First-principles data

WC gives Pd6Cu6InSn2 (C2/m) (remark: doubtful: it includes the strain energy of another functional's geometry) a formation energy from the elements of -0.2 eV per atom.

As measured, Ga2S3 (Cc) has a formation enthalpy of -516 kJ/mol, or -1.07 eV/atom (298 K, thermochemical tables). WC gives α′-gallium(III) sulfide (Cc) a formation energy from the elements of -0.8 eV per atom.

When Au3Cu (phase not stated) is measured, the formation enthalpy is -0.0417 eV/atom (298 K). WC gives Au3Cu (R-3m) (remark: doubtful: it includes the strain energy of another functional's geometry) a formation energy from the elements of 0.0 eV per atom.

SevenNet-0 (machine-learned potential) predicts that MnFe5Al6 (Cmmm) has a formation energy from the elements of -0.4 eV per atom.

BEEF-vdW gives ordered Ta8Al0.5Ga0.5 (C2/m) (remark: doubtful: it includes the strain energy of another functional's geometry) a formation energy from the elements of 0.0 eV per atom.

LDA gives Pb6SeS2Br6 (C2/m) (remark: doubtful: it includes the strain energy of another functional's geometry) a formation energy from the elements of -0.9 eV per atom.

MACE-MPA-0 (machine-learned potential) gives Ni3AuSn6 (R-3m) a formation energy from the elements of -0.2 eV per atom.

r2SCAN+D3(BJ) predicts that a nanosheet of Hf2Pt3S7Se3 (Cm) (1L) has a formation energy from the elements of -0.9 eV per atom.

r2SCAN-L gives Cu4Al4Te3SeS4 (P1) (remark: doubtful: it includes the strain energy of another functional's geometry) a formation energy from the elements of -0.7 eV per atom.

rVV10 predicts that Mo2Re2S5TeSe2 (Pm) has a formation energy from the elements of -0.5 eV per atom.

LDA gives VMoC (P3m1) (remark: doubtful: it includes the strain energy of another functional's geometry) a formation energy from the elements of -0.4 eV per atom.

HSE06+D3(BJ) predicts that a nanosheet of h-ditungsten trinitride (1L) (remark: doubtful: it includes the strain energy of another functional's geometry) has a formation energy from the elements of 0.1 eV per atom.

r2SCAN+rVV10 gives Ti2CoPd (P4/mmm) a formation energy from the elements of -0.4 eV per atom.

PBEsol gives LaNiCuGa (R3m) a formation energy from the elements of -0.4 eV per atom.

vdW-DF2 predicts that Ga2GeTe (I-42d) (remark: doubtful: it includes the strain energy of another functional's geometry) has a formation energy from the elements of -0.2 eV per atom.

rev-vdW-DF2 gives Ba2Ca7Se3Te6 (Cm) (remark: doubtful: it includes the strain energy of another functional's geometry) a formation energy from the elements of -1.8 eV per atom.

LDA gives Ba3MnSb2O6 (P-3m1) (remark: doubtful: it includes the strain energy of another functional's geometry) a formation energy from the elements of -2.2 eV per atom.

LDA predicts that Zr3Ti3SiAs2 (P-62m) (remark: doubtful: it includes the strain energy of another functional's geometry) has a formation energy from the elements of -1.0 eV per atom.

rev-vdW-DF2 predicts that Mg4IrPtAl2 (P-6m2) (remark: doubtful: it includes the strain energy of another functional's geometry) has a formation energy from the elements of -0.6 eV per atom.

HSE06 gives RuCo2Pt2Al5 (Amm2) (remark: doubtful: it includes the strain energy of another functional's geometry) a formation energy from the elements of -0.8 eV per atom.

HSE06 gives Y3Cu3AlIn2 (Amm2) (remark: doubtful: it includes the strain energy of another functional's geometry) a formation energy from the elements of -0.5 eV per atom.

Experiment gives Li2S (Fm-3m) a formation enthalpy of -446 kJ/mol (298 K). r²SCAN predicts that antifluorite lithium sulfide has a formation energy from the elements of -1.5 eV per atom.

HSE06+D3(BJ) predicts that Hf2VS3Se3 (Cm) (remark: doubtful: it includes the strain energy of another functional's geometry) has a formation energy from the elements of -1.4 eV per atom.

rev-vdW-DF2 gives Pt3TeSe2S3 (Cm) a formation energy from the elements of -0.4 eV per atom.